First-principles data

| formula | symmetry | system | theory | remark | result | observed |
|---|---|---|---|---|---|---|
| AlB2-type YB2 | P6/mmm | +2% uniaxial strain along [11-20] | DFT-PBEsol | - | calculated band gap 0.00 eV | unstrained YB2 (P6/mmm): band gap 0 eV (metallic, no gap) |
| GaInP2 | #156 | uniaxially strained by +2.4% along [0001] | DFT-PBEsol | - | volume 23.0 Å³/atom | - |
| L21 GaNi2Ti | - | - | DFT (LDA) | - | density of states within about 0.2 eV of the Fermi level 0.813 states/eV per atom; mean Fermi velocity 2.885 10⁵ m/s | - |
| PtSiTi | #216 | lattice parameters set to HfPtSi values | revTPSS | - | calculated band gap 0.89 eV | - |
| HgMgS2 | #115 | uniaxially strained by -2% along [001] | PBEsol on HSE06 bands+SOC | - | electron mobility at 300 K (mean over directions) 213.7 cm²/(V s); electron mobility at 300 K (along the stress) 211.6 cm²/(V s); electron mobility at 300 K (across the stress, on average) 214.8 cm²/(V s) | - |
| ZB AsGa | - | [110], [001] shear strain component = +1.5% | GFN1-xTB (tight binding) | - | energy relative to the unstrained cell 0.591 meV/atom; shear stress 0.535 GPa | - |
| zinc-blende AlP | F-43m | +2.4% biaxial strain in the (001) plane, other dimensions held | DFT-PBEsol | - | calculated smallest direct gap 2.666 eV | unstrained AlP (F-43m): smallest direct gap 3.62 eV (experimental value from Madelung's handbook) |
| LiI | Pm-3m | - | GW (G0W0 from PBE) | - | calculated band gap 3.43 eV | LiI (rock salt, Fm-3m): band gap 6.1 eV (mostly low-temperature values) |
| Ta3W3Al2 | R32 | - | DFT-PBE | - | energy of formation -0.11 eV/atom | - |
| zinc-blende GaP | F-43m | at 1.5 GPa | RPBE+D3+SOC | - | mean electron mass 0.31 m_e | GaP (zincblende, F-43m) at ambient pressure: electron mass 0.35 m_e |
| BaAlSi | P-6m2 | on the lattice of BaAlGe | DFT-PBEsol | doubtful | phonon-limited resistivity at 300 K 74.4 μΩ cm | - |
| fcc Ir | - | -3% isotropic strain within the (001) plane | DFT (r2SCAN) | - | resistivity from phonons at 300 K (in the basal plane) 4.284 μΩ cm; resistivity from phonons at 300 K (along c) 3.948 μΩ cm; electron-phonon coupling constant λ 0.414; electrons' mean free path at 300 K 9.417 nm | unstrained Ir (Fm-3m): electron–phonon coupling constant 0.34 (by McMillan's formula); unstrained Ir (ccp, Fm-3m): resistivity 4.71 μΩ cm (273 K); unstrained Ir (fcc, Fm-3m): resistivity 5.3 μΩ cm (273 K) |
| Al3Ba2H3Si3Sr | #146 | - | DFT-PBEsol | - | hole mass (harmonic mean over directions) 1.196 m_e; shear modulus (Hill average) 41.52 GPa; Young's modulus (Hill average) 99.13 GPa; highest zone-centre vibration of the computed cell 1220 cm⁻¹; energy of mixing from SrAlSiH and BaAlSiH in the P3m1 structure 2.676 meV/atom; Poisson's ratio (Hill average) 0.194 | - |
| Ag2InTi | #225 | - | rev-vdW-DF2 | - | density of states within about 0.2 eV of the Fermi level 0.585 states/eV per atom; mean Fermi velocity 3.788 10⁵ m/s | - |
| rock-salt BaS | - | - | DFT-PBEsol | - | volume 31.7 Å³/atom | volume 32.58 Å³/atom (diffraction) |
| rock-salt IRb | #225 | at 2 gigapascals | hybrid DFT (HSE06) | - | calculated smallest direct gap 5.345 eV | IRb (rocksalt, Fm-3m) at ambient pressure: band gap 6.0 eV (80 K, direct, Γ15(3/2)-Γ1 interband threshold, optical absorption) |
| BeS2Zn | #156 | uniaxially strained by -1% along [0001] | DFT (LDA) | - | volume 16.1 Å³/atom | - |
| Ni3S2Sc2 | #166 | - | MACE-MPA-0 (machine-learned potential) | - | bulk modulus 87 GPa | - |
| Li2Zn2AsP | P-4m2 | 1 + 1 superlattice | DFT-PBEsol | - | bulk modulus 65 GPa | - |
| rutile F2Zn | #136 | +2% isotropic strain within the (001) plane | PET-OMAD-S (machine-learned potential) | - | volume 11.9 Å³/atom | unstrained F2Zn (P42/mnm): volume 11.56 Å³/atom (diffraction) |
| MgO | #225 | - | WC | - | calculated smallest direct gap 4.634 eV | band gap 7.8 eV (magnesia) |
| CHf2Ru | #194 | - | DFT-PBEsol | - | bulk modulus 202 GPa | - |
| GaIn2P3 | #119 | - | PET-OMat-S (machine-learned potential) | - | energy of formation -0.27 eV/atom | - |
| CNNbV | #25 | - | MACE-MPA-0 (machine-learned potential) | without LO-TO splitting | top optical phonon 530 cm-1 | - |